First-principles data

Crystal, Space group, Theory, Remark, Result, observed
tetragonal barium iridium rhodium carbide BaIrRhC2, "I-4m2, No. 119", PET-OMat-S (machine-learned potential), -, single-crystal elastic constant C44 15.06 GPa; ν_VRH 0.322; isotropic aggregate V_P 4.516 km s⁻¹; polycrystalline transverse sound velocity 2.314 km s⁻¹; elastic Debye temperature θ_D 302.4 K, -
trigonal SnSrSO6, "P312, No. 149", RPA@r2SCAN, -, formation energy per atom -1.8 eV per atom, -
SnSe2, P63/mmc, rVV10, doubtful, extinction coefficient at 589 nm 1.966, -
rhombohedral cadmium zinc oxide CdZn3O4, "R3m, No. 160", HSE, -, calculated direct band gap 1.631 eV, "CdZn3O4 (alloy, P63mc): band gap 2.46 eV (film, near-band-edge luminescence)"